Calculated properties

compound; symmetry; case; method; remark; calculated VBM–CBM gap [eV]; measured
Ga₃Al₂PAs₄; R3m; uniaxial ε_[0001] = +2%, ε_⊥ = 0; PBE; -; 0.67; -
Fe7W; Im-3m; +1.5% shear strain between [110] and [001]; LDA; -; 0.00; -
Pb₃Zr₂O₇; I4/mmm; -; HSE06; -; 3.05; -
WMoO6; P4mm; +2% biaxial strain in the (001) plane, other dimensions held; HSE06@PBE; -; 1.76; -
MnNBr; Cmmm; under 6 GPa pressure; PBE; -; 0.00; -
CaCu2ZrS4; Pc; -; HSE06; -; 1.71; -
L12 Au3Ni; Pm-3m; at 6 GPa; r2SCAN; -; 0.00; -
FePdB2; Imma; -; PBE; -; 0.00; -
Pt₅Pd₂NiSi₈; Pm; +2.4% axial strain in the [010] direction; r2SCAN; -; 0.00; -
InGa₆AlN₈; Pm; biaxially strained by +0.5% in the (010) plane; r2SCAN; -; 1.83; -
LaFeSc₂O₆; I4̄2m; -; PBE; not the ground state; 0.56; -
Sn₂Ge₂SeS₂Te; Pm; Pm-ordered, unlike-pair fraction 22%; PBEsol; -; 0.24; -
ZnSiN₂ (zinc silicon nitride); R3m; -; r2SCAN; -; 1.06; -
GaSbTe₃; -; sheet, in the unit cell of InSbTe₃; AM05; doubtful: so small a gap may close between the k-points; 0.05; -
TaWO₅; Amm2; in the unit cell of RuWO₅; PBEsol; -; 0.00; -
SrPbZr₂O₆; I4̄2m; biaxially strained by -3% in the (001) plane; HSE03; -; 4.26; -
Fe₅Co₆Pt; Pmmm; [100]–[001] shear strain: +5.4%; LDA; -; 0.00; -
Mg₂SnSiN₄; I4̄; -; GLLB-SC; -; 3.98; -
Al2InGaO6; P-6m2; -; LDA; -; 2.02; -
theta-tantalum nitride; P6̄m2; -; optB88-vdW; -; 0.00; TaN (ε, hexagonal B35): band gap 0 eV (a metal, no gap)
MnZnO₂; Pmc2₁; biaxially strained by -2% in the (001) plane; optB88-vdW; -; 0.00; -
SnSi2Ge3; Imm2; +1.2% biaxial strain in the (001) plane; TASK; -; 0.75; -
Pb₂SSe; R3̄m; biaxially strained by +2% in the (112̄0) plane; HSE06; -; 0.83; unstrained PbS0.5Se0.5 (alloy, Fm-3m): band gap 0.33 eV (300 K)
SnNb2Te6; -; sheet; SCAN; -; 0.00; -
Ti₃MoSi₂C₆; C2; biaxially strained by +2% in the (001) plane; MS2; -; 0.00; -
Ta₃Nb₂C₅; C2/m; -; SCAN; -; 0.00; -
rutile TiO2; P42/mnm; +1% biaxial strain in the (001) plane, other dimensions held; PBE0; -; 4.08; unstrained TiO2 (rutile, P42/mnm): band gap 3.0 eV (bulk)
Li₂Al₂SiGe₃O₁₂; P1; -1.6% axial strain in the [100] direction; HSE06@PBE; -; 5.50; -
TaMoTe₄; -; sheet; HSE06; -; 0.00; -
CsSnIBr2; P4/mmm; +2% uniaxial strain along [110]; r2SCAN; -; 0.54; unstrained CsSnIBr2 (alloy, Pm-3m): band gap 1.65 eV (optical absorption onset)
α-zinc phosphide; -; -3% axial strain in the [110] direction; PBE; -; 0.21; unstrained Zn3P2 (tetragonal, P42/nmc): band gap 1.5 eV (direct)
Nb₂AsP; Imm2; -; TPSS; -; 0.00; -